Computed values

| crystal | space group | case | theory | result | experiment |
|---|---|---|---|---|---|
| HfGaGe | Cmcm, orthorhombic | - | r2SCAN meta-GGA | ρ 10.06 g/cm3; signed distance to the hull of all other phases (positive above) 19 meV atom⁻¹; crystal binding energy relative to isolated atoms 4.85 eV per atom; N(E_F) 0.36 per eV per atom | - |
| EuB2O4 | Pbcn | - | r2SCAN meta-GGA | shear modulus G 38 GPa; Young modulus 98 GPa | - |
| MgPt7 | Fm-3m | - | r2SCAN meta-GGA | width of the energy window where the principal components of Re ε differ in sign 0.00 eV; CIELAB chroma 7; L* value 89; red–green coordinate a* 1; b* value 7; plasma energy (minimum over polarisation directions) 7.00 eV | - |
| YIr2Si2 | I4/mmm | (105) surface | r2SCAN meta-GGA | specific surface energy 1.90 J m⁻² | - |
| (001) CaV4O6 surface | Cmcm, orthorhombic | - | r2SCAN meta-GGA | specific surface energy 1.62 J m⁻² | - |
| A15 niobium-tin | Pm-3n, cubic | - | r2SCAN, with independent particles | film extinction coefficient at 193 nm 2.39; thin-film refractive index (n) at λ = 193 nm 1.83 | - |
| Sr3Au11 | Immm, orthorhombic | - | r2SCAN, with independent particles | film extinction coefficient at 193 nm 1.35; thin-film refractive index (n) at λ = 193 nm 1.19 | - |
| GaAl2N3 | Cm, monoclinic | - | G0W0 with spin-orbit coupling | computed band gap 5.22 eV | GaAl2N3 (alloy, P63mc): band gap 4.87 eV (film, optical transmittance and reflectance) |